First-principles data

tetragonal Zn4BeSe5 (space group I-4) by DFT (PBEsol) -> enthalpy of formation -0.69 eV/atom
monoclinic WKCsO2F4 (space group Cm), (001) biaxial strain, ε = +1.5% by rev-vdW-DF2 -> mean atomic volume 18.0 A^3/atom
chalcopyrite silver gallium telluride by r2SCAN meta-GGA -> enthalpy of formation -0.34 eV/atom [lab value: formation enthalpy = -140.2 kJ/mol, or -0.3633 eV/atom]
orthorhombic AlIn3SbAs3 (space group Amm2) by r²SCAN+rVV10 -> calculated Eg^dir 0.329 eV
cubic RhTiLiGe (space group F-43m) by PET-OMAD-S (machine-learned potential) -> G_Hill 62.83 GPa, aggregate Young's modulus Y (VRH) 164.7 GPa, elastic stiffness constant C11 184.7 GPa, elastic stiffness constant C12 125.1 GPa, elastic stiffness constant C44 103.0 GPa, Poisson's ratio from the Hill-averaged bulk and shear moduli 0.311
2H-tin disulfide (space group P-3m1) by rev-vdW-DF2 -> calculated Eg^dir 1.554 eV [lab value: smallest direct gap = 2.88 eV (optical measurement)]
cubic TaW (space group Fd-3m), at the lattice parameters of WMo by MS-B86bl (remark: doubtful) -> average Fermi velocity 7.569 10⁵ m/s
La4Ag3Zn (space group P4/mmm), at 8 GPa by DFT (PBEsol) -> calculated band gap Eg 0.00 eV
trigonal SnAl2Ru3 (space group P-3m1) by HSE06 hybrid DFT -> elastic stiffness constant C33 373.3 GPa, elastic stiffness constant C44 130.9 GPa, Poisson's ratio from the Hill-averaged bulk and shear moduli 0.265, longitudinal sound velocity vl (polycrystalline) 6.455 km s⁻¹, transverse elastic wave velocity in the polycrystal 3.649 km s⁻¹, Debye temperature derived from elastic moduli 499.4 K
tetragonal ZnYBC (space group P4/nmm) by r2SCAN meta-GGA -> enthalpy of formation -0.42 eV/atom
tetragonal B4P2AsSb (space group P-4m2) by GFN1-xTB (tight binding) -> transverse elastic wave velocity in the polycrystal 4.932 km s⁻¹, Debye temperature derived from elastic moduli 683.2 K
hexagonal lead telluride (PbTe) (space group P63/mmc), (11-20) biaxial strain, ε = +2.4% by DFT (PBEsol) -> mean atomic volume 34.7 A^3/atom [lab value: unstrained PbTe (Fm-3m): volume = 33.36 Å³/atom (120 K, diffraction)]
rhombohedral ZnIn2S4 (space group R3m), +1% biaxial strain in the (0001) plane by r²SCAN+D3(BJ) (remark: without LO-TO splitting) -> ω_max(Γ) 370 1/cm
rhombohedral zinc silicon nitride (ZnSiN2) (space group R-3m), +0.8% strain applied along the [0001] axis by DFT (PBEsol) -> mean atomic volume 8.6 A^3/atom
hexagonal Al3Zn2Ba (space group P6/mmm) by SCAN -> DOS near EF (about ±0.2 eV) 0.395 states/eV per atom
cubic SnCuLa (space group F-43m) by DFT (PBEsol) -> DOS near EF (about ±0.2 eV) 0.127 states/eV per atom, G_Hill 36.66 GPa, aggregate Young's modulus Y (VRH) 94.32 GPa, elastic stiffness constant C11 156.2 GPa, elastic stiffness constant C12 32.29 GPa, elastic stiffness constant C44 25.43 GPa
tetragonal Ba5Sb2OS (space group P4/mmm) by DFT (PBEsol) -> elastic stiffness constant C13 21.50 GPa, elastic stiffness constant C33 74.86 GPa, elastic stiffness constant C44 18.29 GPa, Poisson's ratio from the Hill-averaged bulk and shear moduli 0.260, longitudinal sound velocity vl (polycrystalline) 3.640 km s⁻¹, transverse elastic wave velocity in the polycrystal 2.073 km s⁻¹
monoclinic Ga4InSbP4 (space group Cm) by HSE06 hybrid DFT -> conduction-band effective mass 0.11 m0
Ba4PI4Br (space group C2/m) by r²SCAN0 (remark: doubtful: it includes the strain energy of another functional's geometry) -> alloy formation enthalpy from the C2/m parent compounds Ba4PI5 and Ba4PBr5 12.03 meV atom⁻¹
double perovskite barium magnesium tungstate (space group Fm-3m) by HSE06 hybrid DFT -> calculated Eg^dir 4.387 eV
antifluorite magnesium silicide, (110) biaxial strain, ε = +3% by r2SCAN meta-GGA (remark: without LO-TO splitting) -> ω_max(Γ) 281 1/cm [lab value: unstrained Mg2Si (Fm-3m): highest zone-centre phonon = 266.9 cm⁻¹ (300 K, infrared-active TO mode)]
BeS (space group P42/mnm) by r2SCAN meta-GGA -> enthalpy of formation -1.18 eV/atom [lab value: BeS (F-43m): formation enthalpy = -55.8 kcal/mol (298 K)]
hexagonal InPd2Zr (space group P63/mmc) by HSE06 hybrid DFT -> DOS near EF (about ±0.2 eV) 0.502 states/eV per atom
orthorhombic RuLa2Ge (space group Amm2) by HSE06 hybrid DFT -> calculated band gap Eg 0.00 eV